First-principles data

Formula & Symmetry & Case & Functional & Remark & Result & experiment \\
\hline
SrZn$_{2}$PbTeSe$_{3}$ & Pm & - & r²SCAN+rVV10 & - & calculated smallest valence-to-conduction band gap at the same k-point 1.795 eV & - \\
NaSbTe$_{2}$ & R3m & - & PBEsol+D3 & - & calculated energy gap 0.42 eV & NaSbTe2 (alloy, Fm-3m): band gap = 0.47 eV \\
baddeleyite-type TiO2 & P21/c & +4.5% shear strain between [100] and [010] & DFT (PBEsol) & without LO-TO splitting & highest phonon wavenumber at q = 0 (without LO–TO splitting) 789 cm^-1 & unstrained TiO2 (rutile, P42/mnm): highest zone-centre phonon = 826 cm⁻¹ (B2g, highest Raman-active mode) \\
Al2PBi & Pmc21 & - & CAM-B3LYP & - & calculated energy gap 3.51 eV & - \\
Ti2ZnGe3 & Amm2 & -1% biaxial strain in the (100) plane & PET-OMAD-S (machine-learned potential) & without LO-TO splitting & highest phonon wavenumber at q = 0 (without LO–TO splitting) 310 cm^-1 & - \\
BaPt$_{3}$Ga$_{4}$ & P4/mmm & - & hybrid DFT (HSE06) & - & bulk modulus B$_{0}$ 85 GPa & - \\
RaSrBr$_{4}$ & R-3m & under biaxial strain of +3% in the (0001) plane & PET-MAD-S 1.6+D3(BJ) (machine-learned potential) & - & strain energy 5.323 meV per atom; average of the two in-plane principal stresses (tension taken as positive) 0.801 GPa & - \\
Ti$_{2}$Cd & I4/mmm & - & DFT (r2SCAN) & - & density of states within about 0.2 eV of the Fermi energy 0.559 states/eV per atom; mean magnitude of the group velocity on the Fermi surface 2.990 10⁵ m/s & - \\
zinc monoselenide & R3m & - & MS2 & - & calculated energy gap 1.69 eV & ZnSe (zincblende, F-43m): band gap = 2.7 eV (298 K) \\
CoPt$_{3}$ & C2/m & under biaxial strain of +2.4% in the (001) plane & DFT (LDA) & - & density of states within about 0.2 eV of the Fermi energy 1.343 states/eV per atom; mean magnitude of the group velocity on the Fermi surface 3.032 10⁵ m/s; spin polarization P close to the Fermi level -30.61 %; largest atomic spin magnetic moment 1.973 μB & unstrained CoPt3 (Cu3Au type, Pm-3m): ordered moment = 1.64 μB (for Co, atomically ordered) \\
Sc$_{2}$AgZn & P4/mmm & - & vdW-DF3-opt1 & - & density of states within about 0.2 eV of the Fermi energy 0.835 states/eV per atom; mean magnitude of the group velocity on the Fermi surface 2.610 10⁵ m/s & - \\
Au$_{2}$CuSbSe$_{4}$ & I-42m & - & DFT (r2SCAN) & - & cell volume per atom 25.5 Å^3/atom & - \\
SrAgRhH$_{6}$ & F-43m & - & DFT (PBEsol) & - & reciprocal of the direction-averaged inverse hole effective mass 1.090 m_0; G$_{VRH}$ 24.64 GPa; polycrystalline Young's modulus (Hill) 64.40 GPa; C11 91.12 GPa; C12 37.84 GPa & - \\
TaNi$_{2}$Al$_{3}$ & P4/mmm & - & MS2 & - & cell volume per atom 13.2 Å^3/atom & - \\
ordered V$_{3}$W$_{0.5}$Mo$_{0.5}$ & P4/mmm & - & DFT (PBEsol) & - & cell volume per atom 13.5 Å^3/atom & - \\
chalcopyrite AgFeSe$_{2}$ & - & - & HISS & - & cell volume per atom 24.6 Å^3/atom & - \\
zinc(II) sulfide & R3m & under biaxial strain of +4.5% in the (0001) plane & hybrid DFT (HSE06) & - & calculated smallest valence-to-conduction band gap at the same k-point 2.838 eV; strain energy 35.85 meV per atom; average of the two in-plane principal stresses (tension taken as positive) 5.989 GPa & unstrained ZnS (sphalerite, F-43m): band gap = 3.7 eV (0 K) \\
KCaI2Br & P1 & +3% biaxial strain in the (001) plane, other dimensions held & DFT (PBEsol) & without LO-TO splitting & highest phonon wavenumber at q = 0 (without LO–TO splitting) 187 cm^-1 & - \\
VMo$_{2}$S$_{5}$Se & P3m1 & - & HISS & - & largest atomic spin magnetic moment 1.153 μB & - \\
ordered HgS$_{0.25}$Te$_{0.75}$ & P3m1 & - & DFT (r2SCAN) & - & softest optical mode frequency at q = 0 (negative if unstable) 14.04 cm^-1 & - \\
ordered Sn$_{0.75}$Ge$_{0.25}$S$_{0.5}$Se$_{1.5}$ & P3m1 & under uniaxial strain of -1.2% in the [1-100] direction & HSE12 & - & calculated smallest valence-to-conduction band gap at the same k-point 1.251 eV & - \\
V$_{5}$Mo$_{3}$ & Cmmm & - & AM05 & - & cell volume per atom 13.8 Å^3/atom & - \\
ordered Ga$_{0.75}$In$_{0.25}$As$_{0.5}$Sb$_{0.5}$ & Pmm2 & - & DFT (LDA) & - & G$_{VRH}$ 31.31 GPa; polycrystalline Young's modulus (Hill) 79.86 GPa; Hill-averaged Poisson ratio 0.276; H$_{V}$ (empirical estimate) 4.727 GPa; longitudinal wave velocity of the polycrystalline aggregate 4.229 km s⁻¹; isotropic aggregate V$_{S}$ 2.354 km s⁻¹ & - \\
ZrAuAl & P6$_{3}$mc & - & DFT (PBEsol) & without LO-TO splitting & highest phonon wavenumber at q = 0 (without LO–TO splitting) 318 cm^-1 & - \\